Relaxed structures from a DFT study of 2H-MoSe2 (P63/mmc) with Cl on 1% of the Se sites (3.2×10²⁰ cm⁻³); bulk layered crystal, periodic array of neutral dopants, at the undoped r2SCAN+rVV10 lattice

They can include metastable forms, forms that only their symmetry keeps from distorting, and reference structures, such as a clean host or a free molecule. Many lattices were held, and may come from another functional.

A doped cell (1 Cl, 50 Mo and 99 Se atoms, net moment 1 μB), relaxed in r2SCAN+rVV10 on the undoped crystal's lattice:
150
Lattice="0 0 -13.0926 8.2634 -14.3126 0 -16.5267 0 0" pbc="T T T"
Se -6.61 -13.36 -11.48
Se -3.306 -13.359 -11.479
Se 0 -13.359 -11.48
Se 3.306 -13.359 -11.479
Se 6.61 -13.36 -11.48
Se -8.263 -10.497 -11.48
Se -4.958 -10.498 -11.478
Se -1.653 -10.497 -11.479
Se 1.653 -10.497 -11.479
Se 4.958 -10.498 -11.478
Se -9.915 -7.634 -11.478
Se -6.611 -7.634 -11.478
Se -3.306 -7.635 -11.479
Se 0 -7.635 -11.479
Se 3.306 -7.635 -11.479
Se -11.569 -4.772 -11.479
Se -8.263 -4.772 -11.479
Se -4.958 -4.772 -11.479
Se -1.653 -4.772 -11.479
Se 1.653 -4.772 -11.479
Se -13.221 -1.91 -11.479
Se -9.916 -1.91 -11.48
Se -6.611 -1.91 -11.48
Se -3.305 -1.91 -11.479
Se 0 -1.909 -11.48
Mo -8.263 -12.407 -9.821
Mo -4.959 -12.406 -9.819
Mo -1.653 -12.405 -9.819
Mo 1.653 -12.405 -9.819
Mo 4.959 -12.406 -9.819
Mo -9.915 -9.543 -9.818
Mo -6.612 -9.543 -9.818
Mo -3.306 -9.543 -9.818
Mo 0 -9.543 -9.819
Mo 3.306 -9.543 -9.818
Mo -11.568 -6.681 -9.818
Mo -8.263 -6.68 -9.818
Mo -4.958 -6.681 -9.818
Mo -1.653 -6.681 -9.819
Mo 1.653 -6.681 -9.819
Mo -13.222 -3.818 -9.819
Mo -9.916 -3.818 -9.819
Mo -6.611 -3.818 -9.819
Mo -3.305 -3.818 -9.819
Mo 0 -3.818 -9.819
Mo -14.874 -0.955 -9.819
Mo -11.569 -0.955 -9.819
Mo -8.263 -0.955 -9.82
Mo -4.958 -0.955 -9.819
Mo -1.652 -0.955 -9.819
Se -6.612 -13.359 -8.159
Se -3.305 -13.36 -8.159
Se 0 -13.36 -8.159
Se 3.305 -13.36 -8.159
Se 6.612 -13.359 -8.159
Se -8.263 -10.5 -8.157
Se -4.959 -10.497 -8.158
Se -1.652 -10.497 -8.159
Se 1.652 -10.497 -8.159
Se 4.959 -10.497 -8.158
Se -9.916 -7.635 -8.157
Se -6.611 -7.635 -8.157
Se -3.305 -7.635 -8.158
Se 0 -7.635 -8.159
Se 3.305 -7.635 -8.158
Se -11.569 -4.772 -8.159
Se -8.263 -4.772 -8.157
Se -4.958 -4.772 -8.159
Se -1.652 -4.772 -8.159
Se 1.652 -4.772 -8.159
Se -13.221 -1.91 -8.159
Se -9.916 -1.909 -8.159
Se -6.611 -1.909 -8.159
Se -3.305 -1.91 -8.159
Se 0 -1.909 -8.159
Cl -8.263 -12.502 -4.946
Se -4.957 -12.4 -4.939
Se -1.65 -12.402 -4.936
Se 1.65 -12.402 -4.936
Se 4.957 -12.4 -4.939
Se -9.903 -9.547 -4.92
Se -6.624 -9.547 -4.92
Se -3.307 -9.54 -4.933
Se 0 -9.538 -4.937
Se 3.307 -9.54 -4.933
Se -11.568 -6.679 -4.932
Se -8.263 -6.683 -4.925
Se -4.959 -6.679 -4.932
Se -1.653 -6.677 -4.932
Se 1.653 -6.677 -4.932
Se -13.221 -3.82 -4.935
Se -9.915 -3.819 -4.934
Se -6.612 -3.819 -4.934
Se -3.306 -3.82 -4.935
Se 0 -3.81 -4.932
Se -14.871 -0.96 -4.943
Se -11.566 -0.958 -4.941
Se -8.263 -0.955 -4.936
Se -4.961 -0.958 -4.941
Se -1.655 -0.96 -4.943
Mo -6.608 -13.367 -3.288
Mo -3.308 -13.362 -3.283
Mo 0 -13.36 -3.275
Mo 3.308 -13.362 -3.283
Mo 6.608 -13.367 -3.288
Mo -4.958 -10.501 -3.273
Mo -1.652 -10.493 -3.275
Mo 1.652 -10.493 -3.275
Mo 4.958 -10.501 -3.273
Mo -9.923 -7.631 -3.266
Mo -6.604 -7.631 -3.266
Mo -3.305 -7.631 -3.272
Mo 0 -7.632 -3.273
Mo 3.305 -7.631 -3.272
Mo -11.569 -4.769 -3.273
Mo -8.263 -4.769 -3.271
Mo -4.957 -4.769 -3.273
Mo -1.653 -4.767 -3.273
Mo 1.653 -4.767 -3.273
Mo -13.223 -1.907 -3.28
Mo -9.916 -1.909 -3.276
Mo -6.61 -1.909 -3.276
Mo -3.304 -1.907 -3.28
Mo 0 -1.893 -3.275
Mo -8.263 -10.439 -3.205
Se -8.263 -12.391 -1.629
Se -4.965 -12.414 -1.623
Se -1.656 -12.406 -1.618
Se 1.656 -12.406 -1.618
Se 4.965 -12.414 -1.623
Se -9.935 -9.523 -1.586
Se -6.592 -9.523 -1.586
Se -3.304 -9.543 -1.614
Se 0 -9.542 -1.613
Se 3.304 -9.543 -1.614
Se -11.573 -6.672 -1.609
Se -8.263 -6.676 -1.609
Se -4.953 -6.672 -1.609
Se -1.652 -6.677 -1.612
Se 1.652 -6.677 -1.612
Se -13.222 -3.811 -1.614
Se -9.916 -3.815 -1.612
Se -6.61 -3.815 -1.612
Se -3.304 -3.811 -1.614
Se 0 -3.807 -1.615
Se -11.57 -0.953 -1.618
Se -8.263 -0.954 -1.615
Se -4.957 -0.953 -1.618
Se -14.869 -0.937 -1.618
Se -1.658 -0.937 -1.618

A doped cell (1 Cl, 50 Mo and 99 Se atoms, net moment 0.2 μB), relaxed in r2SCAN+rVV10 on the undoped crystal's lattice:
150
Lattice="0 0 -13.0926 8.2634 -14.3126 0 -16.5267 0 0" pbc="T T T"
Se -6.611 -13.358 -11.479
Se -3.306 -13.358 -11.478
Se 0 -13.358 -11.479
Se 3.306 -13.358 -11.478
Se 6.611 -13.358 -11.479
Se -8.263 -10.496 -11.479
Se -4.959 -10.496 -11.478
Se -1.653 -10.496 -11.48
Se 1.653 -10.496 -11.48
Se 4.959 -10.496 -11.478
Se -9.916 -7.634 -11.478
Se -6.611 -7.634 -11.478
Se -3.305 -7.634 -11.48
Se 0 -7.633 -11.481
Se 3.305 -7.634 -11.48
Se -11.569 -4.771 -11.479
Se -8.263 -4.771 -11.48
Se -4.957 -4.771 -11.479
Se -1.652 -4.771 -11.48
Se 1.652 -4.771 -11.48
Se -13.222 -1.908 -11.478
Se -9.917 -1.908 -11.48
Se -6.61 -1.908 -11.48
Se -3.304 -1.908 -11.478
Se 0 -1.907 -11.478
Mo -8.263 -12.404 -9.819
Mo -4.96 -12.404 -9.817
Mo -1.653 -12.404 -9.819
Mo 1.653 -12.404 -9.819
Mo 4.96 -12.404 -9.817
Mo -9.915 -9.543 -9.817
Mo -6.612 -9.543 -9.817
Mo -3.305 -9.542 -9.818
Mo 0 -9.541 -9.819
Mo 3.305 -9.542 -9.818
Mo -11.569 -6.68 -9.819
Mo -8.263 -6.679 -9.818
Mo -4.957 -6.68 -9.819
Mo -1.652 -6.679 -9.819
Mo 1.652 -6.679 -9.819
Mo -13.222 -3.817 -9.819
Mo -9.916 -3.817 -9.82
Mo -6.611 -3.817 -9.82
Mo -3.305 -3.817 -9.819
Mo 0 -3.817 -9.818
Mo -14.875 -0.953 -9.817
Mo -11.569 -0.954 -9.818
Mo -8.263 -0.954 -9.82
Mo -4.958 -0.954 -9.818
Mo -1.652 -0.953 -9.817
Se -6.613 -13.357 -8.155
Se -3.305 -13.358 -8.157
Se 0 -13.359 -8.159
Se 3.305 -13.358 -8.157
Se 6.613 -13.357 -8.155
Se -8.263 -10.499 -8.155
Se -4.958 -10.496 -8.157
Se -1.652 -10.495 -8.158
Se 1.652 -10.495 -8.158
Se 4.958 -10.496 -8.157
Se -9.916 -7.633 -8.157
Se -6.61 -7.633 -8.157
Se -3.305 -7.633 -8.158
Se 0 -7.633 -8.157
Se 3.305 -7.633 -8.158
Se -11.569 -4.771 -8.159
Se -8.263 -4.77 -8.158
Se -4.958 -4.771 -8.159
Se -1.653 -4.772 -8.158
Se 1.653 -4.772 -8.158
Se -13.221 -1.909 -8.157
Se -9.916 -1.909 -8.158
Se -6.611 -1.909 -8.158
Se -3.305 -1.909 -8.157
Se 0 -1.908 -8.157
Cl -8.263 -12.404 -4.87
Se -4.96 -12.406 -4.939
Se -1.651 -12.403 -4.935
Se 1.651 -12.403 -4.935
Se 4.96 -12.406 -4.939
Se -9.913 -9.542 -4.939
Se -6.613 -9.542 -4.939
Se -3.313 -9.546 -4.929
Se 0 -9.541 -4.932
Se 3.313 -9.546 -4.929
Se -11.57 -6.678 -4.935
Se -8.263 -6.675 -4.941
Se -4.956 -6.678 -4.935
Se -1.652 -6.679 -4.932
Se 1.652 -6.679 -4.932
Se -13.221 -3.819 -4.935
Se -9.915 -3.816 -4.938
Se -6.611 -3.816 -4.938
Se -3.306 -3.819 -4.935
Se 0 -3.808 -4.929
Se -14.873 -0.952 -4.939
Se -11.565 -0.956 -4.941
Se -8.263 -0.955 -4.938
Se -4.962 -0.956 -4.941
Se -1.654 -0.952 -4.939
Mo -6.601 -13.364 -3.272
Mo -3.308 -13.36 -3.28
Mo 0 -13.362 -3.274
Mo 3.308 -13.36 -3.28
Mo 6.601 -13.364 -3.272
Mo -8.263 -10.485 -3.272
Mo -4.974 -10.505 -3.271
Mo -1.654 -10.498 -3.271
Mo 1.654 -10.498 -3.271
Mo 4.974 -10.505 -3.271
Mo -9.913 -7.635 -3.28
Mo -6.614 -7.635 -3.28
Mo -3.308 -7.634 -3.271
Mo 0 -7.633 -3.269
Mo 3.308 -7.634 -3.271
Mo -11.565 -4.769 -3.274
Mo -8.263 -4.77 -3.276
Mo -4.961 -4.769 -3.274
Mo -1.654 -4.769 -3.271
Mo 1.654 -4.769 -3.271
Mo -13.222 -1.905 -3.28
Mo -9.915 -1.909 -3.276
Mo -6.612 -1.909 -3.276
Mo -3.305 -1.905 -3.28
Mo 0 -1.889 -3.271
Se -8.263 -12.404 -1.616
Se -4.963 -12.417 -1.611
Se -1.655 -12.408 -1.614
Se 1.655 -12.408 -1.614
Se 4.963 -12.417 -1.611
Se -9.903 -9.539 -1.611
Se -6.624 -9.539 -1.611
Se -3.313 -9.546 -1.613
Se 0 -9.544 -1.609
Se 3.313 -9.546 -1.613
Se -11.564 -6.679 -1.614
Se -8.263 -6.678 -1.616
Se -4.963 -6.679 -1.614
Se -1.654 -6.678 -1.609
Se 1.654 -6.678 -1.609
Se -13.219 -3.813 -1.614
Se -9.914 -3.816 -1.613
Se -6.613 -3.816 -1.613
Se -3.308 -3.813 -1.614
Se 0 -3.808 -1.613
Se -11.568 -0.955 -1.616
Se -8.263 -0.956 -1.613
Se -4.959 -0.955 -1.616
Se -14.865 -0.944 -1.611
Se -1.661 -0.944 -1.611
